DFT results

MgSiO3 in No. 12, (001)-plane biaxial strain: +2.4% by r²SCAN (remark: without LO-TO splitting) => highest zone-center phonon frequency 1034 cm-1; vs experiment: unstrained MgSiO3 (R-3): highest zone-centre phonon 802 cm⁻¹ (powder, 293 K, Raman spectroscopy)
WMoCrC3 in P-6 by HSE06 => density of states within about 0.2 eV of the Fermi level 0.154 states/eV per atom
Zr2AuP in No. 38 by r²SCAN => density 9.023 g/cm³, mean distance to the nearest neighbour 2.630 Å, lattice constant a 3.761 Å, lattice constant b 3.798 Å, lattice constant c 10.57 Å, mean distance from the Au site to its 2 nearest neighbours 2.550 Å
Al4NPAs2 in No. 38, same cell size and shape as Ga4NPAs2 by PBEsol (remark: without LO-TO splitting) => highest zone-center phonon frequency 534 cm-1
BeZnTe2 in No. 115, [110] axis strained uniaxially by -0.8% by PBEsol => long-wavelength refractive index (mean over directions) 2.870
In2Al5Sb7 in No. 119 by PET-OMat-S+D3(BJ) (machine-learned potential) => shear modulus (Hill average) 24.68 GPa, Young's modulus (Hill average) 63.54 GPa, elastic constant C11 87.74 GPa, elastic constant C12 23.20 GPa, elastic constant C13 39.07 GPa, elastic constant C33 69.64 GPa
Ca3Mg in No. 221 by HISS => calculated band gap 0.00 eV
Co2In3 in P-3m1 by AM05 => volume 17.1 Å³/atom
Hf3Ni2Cu in No. 123 by HSE06 => formation energy -0.24 eV/atom
Ga3NAs2 in No. 119, (001)-plane biaxial strain: +1.5% by PBEsol => lowest optical phonon at the zone centre (negative if imaginary) 66.11 cm⁻¹
Y3PdNiCuAl3 in No. 174 by HSE06 => density of states within about 0.2 eV of the Fermi level 0.575 states/eV per atom
TiW2NbC4 in No. 25 by r2SCAN+SOC => volume 10.5 Å³/atom
BiSbO3 in No. 33 by MACE-MPA-0 (machine-learned potential) => transverse speed of sound in a polycrystal 1.638 km/s, elastic Debye temperature 198.3 K
AuBr3 in P-1, at 3 GPa by rVV10 => calculated band gap 0.36 eV
AgRhS2 in No. 166 by M06-SX => calculated band gap 1.99 eV
Sc6Li2CdGa3 in No. 71 by r²SCAN => volume 19.5 Å³/atom
Si3C2 in Cm, +1.6% biaxial strain in the (001) plane by PBEsol => density of states within about 0.2 eV of the Fermi level 0.157 states/eV per atom, energy relative to the unstrained cell 5.080 meV/atom, mean in-plane stress, positive in tension 4.239 GPa
In6WO12 in No. 148, ε = -3.6% along [0001], all other strain components zero by r²SCAN => static dielectric constant 32.6
Pd2RhAl3 in P-3m1 by r²SCAN => formation energy -0.96 eV/atom
CsRbLiInH6 in No. 156 by r²SCAN => lattice constant a 6.207 Å, lattice constant c 5.134 Å, density 3.357 g/cm³, mean distance to the nearest neighbour 2.198 Å, shortest distance from Li to its first shell of neighbours 2.049 Å, longest distance from Li to its first shell of neighbours 2.054 Å
La2YTl3S3TeSe2 in No. 1 by optB88-vdW (remark: doubtful: it includes the strain energy of another functional's geometry) => energy of mixing from La3Tl3S3TeSe2 and Y3Tl3S3TeSe2 in the Cm structure 4.316 meV/atom
MgY3N in Pm-3m, -3% biaxial strain in the (001) plane by PBEsol => volume 21.5 Å³/atom
CsRbAuF6 in No. 8, +3% equibiaxial strain in (010), other strain components zero by PET-MAD-S 1.6 (machine-learned potential) => lowest optical phonon at the zone centre (negative if imaginary) 53.59 cm⁻¹
CsRbZn2Bi2 in P-3m1 by PET-OMat-S (machine-learned potential) => lowest optical phonon at the zone centre (negative if imaginary) 24.42 cm⁻¹